DFT results

In3Ga3SSe5 (space group Cm), +0.5% biaxial strain in the (001) plane by r2SCAN+D3(BJ) => lattice parameter a 16.87 angstrom, b lattice parameter 3.865 angstrom, cell parameter along the c axis 12.05 angstrom, theoretical density 5.047 g/cm3, mean distance to the closest neighbouring atom 2.489 angstrom, smallest first-neighbour distance of sulfur 2.360 angstrom
AgCu2AsS4 (space group I-42m) by r²SCAN => lattice parameter a 5.530 angstrom, cell parameter along the c axis 10.17 angstrom, theoretical density 4.676 g/cm3, mean distance to the closest neighbouring atom 2.287 angstrom
rhombohedral RhKF₆ (space group R3̄), 15 GPa by r²SCAN => lattice parameter a 6.789 angstrom, cell parameter along the c axis 6.531 angstrom, theoretical density 4.891 g/cm3, mean distance to the closest neighbouring atom 1.937 angstrom, smallest first-neighbour distance of rhodium 1.849 angstrom, distance from rhodium to the furthest atom in its first coordination sphere 1.849 angstrom [observed: RhKF6 (R-3) at ambient pressure: a = 7.46 Å (powder XRD)]
cubic Sn₂Ir (space group Fm3̄m) by r²SCAN => lattice parameter a 6.368 angstrom, theoretical density 11.05 g/cm3, mean distance to the closest neighbouring atom 2.758 angstrom, average nearest-neighbor distance around Ir (CN = 8) 2.758 angstrom [observed: a = 6.34 Å (fluorite, 298 K)]
tetragonal ZnPt₂Sc (space group I4/mmm) by r²SCAN => lattice parameter a 4.103 angstrom, cell parameter along the c axis 7.426 angstrom, theoretical density 13.29 g/cm3, mean distance to the closest neighbouring atom 2.767 angstrom, smallest first-neighbour distance of zinc 2.767 angstrom, distance from zinc to the furthest atom in its first coordination sphere 2.901 angstrom
trigonal ordered Sn₀.₂Si₀.₈C (space group P3m1) by r²SCAN => lattice parameter a 3.175 angstrom, cell parameter along the c axis 13.08 angstrom, theoretical density 4.235 g/cm3, mean distance to the closest neighbouring atom 1.900 angstrom
1T-TaS₂, +1.2% (0001) biaxial strain by r2SCAN+D3(BJ) => lattice parameter a 3.403 angstrom, cell parameter along the c axis 5.894 angstrom, theoretical density 6.884 g/cm3, mean distance to the closest neighbouring atom 2.472 angstrom, smallest first-neighbour distance of sulfur 2.472 angstrom, distance from sulfur to the furthest atom in its first coordination sphere 2.472 angstrom [observed: unstrained TaS2 (1s, P-3m1): density 7.16 g/cm³ (x-ray); unstrained TaS2 (α, CdI2 type (C6), P-3m1): a = 3.346, c = 5.86 Å (X-ray diffraction)]
monoclinic Sn₂Ca₄TeSe₅ (space group C2/m) by r²SCAN => lattice parameter a 22.32 angstrom, b lattice parameter 4.278 angstrom, cell parameter along the c axis 7.428 angstrom, theoretical density 4.568 g/cm3, mean distance to the closest neighbouring atom 2.983 angstrom, β (conventional cell) 109.4 deg
trigonal Ga₂In₂PSb₃ (space group P3m1), under uniaxial strain of -0.8% in the [0001] direction by r²SCAN => lattice parameter a 4.368 angstrom, cell parameter along the c axis 14.35 angstrom, theoretical density 5.360 g/cm3, mean distance to the closest neighbouring atom 2.646 angstrom, smallest first-neighbour distance of indium 2.553 angstrom, distance from indium to the furthest atom in its first coordination sphere 2.791 angstrom
delafossite LaCuO2 (space group R-3m) by HSE06 => lattice parameter a 3.835 angstrom, cell parameter along the c axis 17.04 angstrom, theoretical density 5.383 g/cm3, mean distance to the closest neighbouring atom 1.967 angstrom, smallest first-neighbour distance of lanthanum 2.442 angstrom, distance from lanthanum to the furthest atom in its first coordination sphere 2.442 angstrom [observed: a = 3.833, c = 17.092 Å (delafossite)]
tetragonal Pt₂BaAs (space group I4̄2d), 1 GPa by r²SCAN => lattice parameter a 5.198 angstrom, cell parameter along the c axis 16.15 angstrom, theoretical density 9.168 g/cm3, mean distance to the closest neighbouring atom 2.668 angstrom, smallest first-neighbour distance of arsenic 2.403 angstrom, distance from arsenic to the furthest atom in its first coordination sphere 2.403 angstrom
hexagonal SnTi₆Sb₂ (space group P6̄2m) by r²SCAN => lattice parameter a 7.202 angstrom, cell parameter along the c axis 3.807 angstrom, theoretical density 6.307 g/cm3, mean distance to the closest neighbouring atom 2.749 angstrom